DFT results

Cu4O3 in I41/amd was studied in r²SCAN+U, where its shear modulus equals 21 GPa and its modulus of elasticity equals 61 GPa.
Within r²SCAN+rVV10, Pt2Se2SiSn in R3 is found to have a shear modulus of 71 GPa and a modulus of elasticity of 181 GPa.
Within r²SCAN+rVV10, Cu2Ge5P8Zn in P-4 is found to have a shear modulus of 58 GPa and a modulus of elasticity of 144 GPa.
Within r²SCAN+D4, GeTe in Pnma is found to have a shear modulus of 13 GPa and a modulus of elasticity of 34 GPa. In experiments on GeTe (R3m), the shear modulus is 23.4 GPa (ultrasonic pulse-echo time of flight) and the Young's modulus is 50.9 GPa (resonant ultrasound spectroscopy at room temperature).
N2SY3 in P-3m1 was studied in r2SCAN, where its shear modulus equals 96 GPa and its modulus of elasticity equals 233 GPa.
AsFe3 in Cmcm was studied in r2SCAN, where its shear modulus equals 48 GPa and its modulus of elasticity equals 127 GPa.
Br2Cs2F2Sn in Pnma was studied in r²SCAN+rVV10, where its shear modulus equals 5 GPa and its modulus of elasticity equals 14 GPa.
Within r2SCAN, AlBCs2O8Ti2 in I-42d is found to have a shear modulus of 42 GPa and a modulus of elasticity of 112 GPa.
Within r²SCAN+rVV10, LaO(O2) in Pmmn is found to have a shear modulus of 36 GPa and a modulus of elasticity of 98 GPa.
Mo2Na2O12TlW2 in Pmma was studied in r2SCAN, where its shear modulus equals 109 GPa and its modulus of elasticity equals 281 GPa.
Within r²SCAN+rVV10, SnSbSe in P3m1 is found to have a shear modulus of 23 GPa and a modulus of elasticity of 57 GPa.
Within r2SCAN, BeCl20Li18 in P-42m is found to have a shear modulus of 9 GPa and a modulus of elasticity of 25 GPa.
GeO6Sn3 in R3 was studied in r2SCAN, where its shear modulus equals 22 GPa and its modulus of elasticity equals 55 GPa.
Within r²SCAN+rVV10, chalcopyrite AgS2Tl is found to have a shear modulus of 12 GPa and a modulus of elasticity of 33 GPa.
O2RbSc in P63/mmc was studied in r2SCAN, where its shear modulus equals 63 GPa and its modulus of elasticity equals 158 GPa.
CaCl5LiSn in P1 was studied in r²SCAN+rVV10, where its shear modulus equals 6 GPa and its modulus of elasticity equals 15 GPa.